Calculated properties

## Li$_2$O in #62, iridium at the lithium position (IrLi) (3-fold site), with 12.5% iridium
HSE06 results
calculated largest spacing between adjacent energy levels near the Fermi level: 0.300 eV
calculated E$_{LUMO}$ − E$_{HOMO}$: 0.300 eV
observed: undoped Li2O (Fm-3m): band gap = 8.0 eV

## HfSn4S9Se, sheet
HSE06 results
calculated largest spacing between adjacent energy levels near the Fermi level: 1.442 eV
calculated E$_{LUMO}$ − E$_{HOMO}$: 1.442 eV

## ZnV2O6 in C2, Pd substituting for Zn, 1 in 4
DD-r²SCANH results
remark: doubtful: this method may have relaxed the cell to another structure than the given one
calculated largest spacing between adjacent energy levels near the Fermi level: 3.365 eV
calculated E$_{LUMO}$ − E$_{HOMO}$: 3.365 eV
observed: undoped ZnV2O6 (C2/m): band gap = 2.09 eV (powder, diffuse reflectance)

## Hf$_3$S$_7$Se$_3$Sn$_2$ in #156, tellurium at the selenium position (TeSe) (site 1 of 3), sublattice concentration 1/9
HSE06+D3(BJ) results
calculated largest spacing between adjacent energy levels near the Fermi level: 0.712 eV
calculated E$_{LUMO}$ − E$_{HOMO}$: 0.712 eV

## hexagonal CdTe
r²SCAN+rVV10 results
calculated largest spacing between adjacent energy levels near the Fermi level: 1.231 eV
calculated E$_{LUMO}$ − E$_{HOMO}$: 1.231 eV
observed: CdTe (P63mc): band gap = 1.47 eV (film, UV-Vis absorption)

## CdPbS$_2$ in #8, bismuth at the lead position (BiPb) (site 2 of 3), with 16.7% bismuth
optPBE-vdW results
calculated largest spacing between adjacent energy levels near the Fermi level: 0.891 eV
calculated E$_{LUMO}$ − E$_{HOMO}$: 0.000 eV

## Al$_5$GaN$_4$P$_2$ in #8, neutral missing phosphorus atom (VP) (site 2 of 2), supercell of 24 atoms
HSE06 results
calculated largest spacing between adjacent energy levels near the Fermi level: 0.850 eV
calculated E$_{LUMO}$ − E$_{HOMO}$: 0.000 eV

## BrCl$_3$Nb in #12, neutral copper interstitial (Cu$_\text{i}$), supercell of 30 atoms
r²SCAN+D3(BJ) results
calculated largest spacing between adjacent energy levels near the Fermi level: 0.540 eV
calculated E$_{LUMO}$ − E$_{HOMO}$: 0.540 eV

## LaO$_{12}$Sb$_5$ in #166, bismuth at the antimony position (BiSb) (6-fold site), sublattice concentration 1/10
AM05 results
calculated largest spacing between adjacent energy levels near the Fermi level: 2.195 eV
calculated E$_{LUMO}$ − E$_{HOMO}$: 2.195 eV

## MgO$_6$V$_2$ in #12, titanium at the vanadium position (Ti$_\text{V}$), sublattice concentration 1/12
HISS results
remark: doubtful: a label or description may not fit the structure that was computed
calculated largest spacing between adjacent energy levels near the Fermi level: 2.598 eV
calculated E$_{LUMO}$ − E$_{HOMO}$: 2.598 eV

## Cd$_2$Se$_3$Zn in #44, gold at the cadmium position (AuCd), sublattice concentration 1/10
PBEsol+D3 results
calculated largest spacing between adjacent energy levels near the Fermi level: 0.462 eV
calculated E$_{LUMO}$ − E$_{HOMO}$: 0.000 eV
observed: undoped Cd2Se3Zn (alloy, P63mc): band gap = 1.99 eV (295 K, photoluminescence)

## Al$_3$As$_8$Ga$_5$ in #1
PBEsol results
calculated largest spacing between adjacent energy levels near the Fermi level: 0.767 eV
calculated E$_{LUMO}$ − E$_{HOMO}$: 0.767 eV